When a Pd4Se(0 0 1) slab in P-421c (5.6 Å film) is calculated with r2SCAN+rVV10, the WF is 5.0 eV.
When a WTl2Cl6(1 1 1) slab in Fm-3m (5.8 Å film) is calculated with LDA, the WF is 4.7 eV.
When a P-for-C substitution (next to 6 Ta) in tetratantalum hafnium pentacarbide (HfTa4C5) in C2/m (1 in 15) is calculated with PBEsol, the substitution energy E_sub is 1.6 eV.
When SnRbCsCl6 in F-43m is calculated with HSE06, the calculated largest energy gap near the Fermi level is 3.915 eV and the calculated ε(lowest unoccupied) − ε(highest occupied) is 3.915 eV.
We ran rev-vdW-DF2 on a Cr-for-W substitution in WTaS3Te in P3m1 (1 in 4) (remark: doubtful) and found that its substitution energy E_sub is 0.3 eV.
When Cr2WSi6 in C222 is calculated with MACE-MPA-0 (machine-learned potential), the bulk modulus B is 228 GPa.
When a sheet of PbC2O4 in P-1 (2 layers) is calculated with r2SCAN+rVV10, the EA is 2.7 eV.
We ran LDA on a (010) slab of PtTiSi2 (about 13 Å thick (on the ordered crystal's own axes)) and found that its average DOS within approximately ±0.2 eV of the Fermi level is 0.523 states/eV per atom.
When zirconium germanate (ZrGeO4) in F222 is calculated with PBEsol, the ρ_calc is 5.062 g cm⁻³, the mean NN distance is 1.931 Å and the mean Zr–neighbor distance (6 nearest neighbors) is 2.075 Å.
When Si4Ge3C in P-43m is calculated with GFN1-xTB (tight binding), the vL (polycrystal) is 6.658 km/s, the polycrystalline shear wave velocity is 3.573 km/s and the Debye characteristic temperature from elastic data is 441.4 K.
We ran PBEsol on a sheet of Sn3Ge3H2 (with F for the outermost H) and found that its mean NN distance is 2.203 Å, its vertical height h between the lowest and highest atoms is 12.97 Å and its distance from a substituted site to the nearest host atom in the film is 1.766 Å.
We ran PBE on a 2D sheet of SnPbS2 and found that its average two-dimensional elastic modulus E2D is 49.52 N/m.
Experimentally, MgGeO3 (phase not stated) has a formation enthalpy of -1208.3 kJ/mol (298 K). We ran LDA on magnesium metagermanate (MgGeO3) in C2/m (remark: doubtful: it includes the strain energy of another functional's geometry) and found that its E_f is -2.4 eV/atom.
When Pb2Sn2Te3Se in I4/mmm is calculated with SCAN (remark: doubtful: it includes the strain energy of another functional's geometry), the excess enthalpy over a mechanical mixture of P4/mmm PbSnTe2 and P4/mmm PbSnSe2 is 23.11 meV per atom.
We ran PBEsol on a BTaO4(1 1 0) slab in I41/amd (13.2 Å film) and found that its mean NN distance is 1.569 Å, its height difference between the highest and lowest nuclei in the film is 12.78 Å and its closest atom–atom distance is 1.458 Å.
When Hg2CdZnS3Se in Pmm2 is calculated with LDA, the bulk modulus B is 67 GPa.
When an Al2NiPt(1 0 0) slab in Pmn21 (4.1 Å film) is calculated with PBE, the WF is 4.7 eV.
We ran PBEsol on TiZr2Si3O12 in P2 and found that its mean Ti–neighbor distance (4 nearest neighbors) is 1.803 Å and its mean Zr–neighbor distance (4 nearest neighbors) is 1.978 Å.
We ran LDA on neutral Ti on the Ag site in AgTi2 in I4/mmm (under +2% of biaxial strain in the (001) plane, 27-atom cell, Ti-rich) (remark: doubtful: it includes the strain energy of another functional's geometry) and found that its defect formation enthalpy ΔHf is 0.6 eV.
We ran r2SCAN on a cubic germanium telluride(1 0 0) slab in Fm-3m (12.0 Å film) (remark: doubtful: the cell's symmetry or starting geometry may have kept it from a lower structure) and found that its E_vac − E_VBM is 4.2 eV.
We ran PBE+D3(BJ) on a sheet of MoSeTe in P21/m (2 layers) and found that its cleaving energy is 0.6 J m-2.
We ran PBEsol+D3(BJ) on BiSbI6 in R3 and found that its electron effective mass is 0.46 m_0.
When a SnPbSTe(11-20) slab in R3m (4.4 Å film) is calculated with PBE, the E_vac − E_VBM is 4.7 eV.
As measured, bulk TiS3 (P21/m) has a band gap of 1.07 eV (optical absorption). When a 2D sheet of titanium trisulfide (TiS3) in P21/m (1 layer) is calculated with HSE06, the calculated bandgap energy is 1.1 eV.
When a Ge-for-Al substitution (site 2 of 5) in Al5GaN6 in Cm (1 in 10) is calculated with LDA (remark: doubtful: it includes the strain energy of another functional's geometry), the substitution energy E_sub is 4.9 eV.
We ran r2SCAN on an orthorhombic perovskite barium cerate(0 0 1) slab in Pnma (9.3 Å film) and found that its EA is 3.1 eV.
We ran LDA on SnGeSiN4 in P21/m and found that its calculated minimum direct band gap is 1.924 eV.
We ran r2SCAN on a neutral missing Sn atom in ordered Sn0.125Si0.375Ge0.5 in P-43m (32-atom cell, from the pure elements) and found that its defect formation enthalpy ΔHf is 2.9 eV.
When a CuNa2F4(0 1 0) slab in P21/c (13.8 Å film) is calculated with PBEsol, the magnetization M is 0.1 μB per atom.
We ran PBEsol on a neutral missing Pd atom in PdMn in P4/mmm (32-atom cell) and found that its average DOS within approximately ±0.4 eV of the Fermi level is 0.538 states/eV per atom, its net spin magnetic moment per cell is 0.001 Bohr magnetons and its highest spin moment of any atom is 3.683 Bohr magnetons.
When a GaIn2As2Sb(0 1 0) slab in Imm2 (6.5 Å film) is calculated with HSE03, the calculated bandgap energy is 0.7 eV.
When bulk AlP (phase not stated) is measured, the band gap is 2.45 eV (approximate). When a 2H-aluminum phosphide(10-10) slab (6.7 Å film) is calculated with HSE06@PBE, the calculated bandgap energy is 2.6 eV.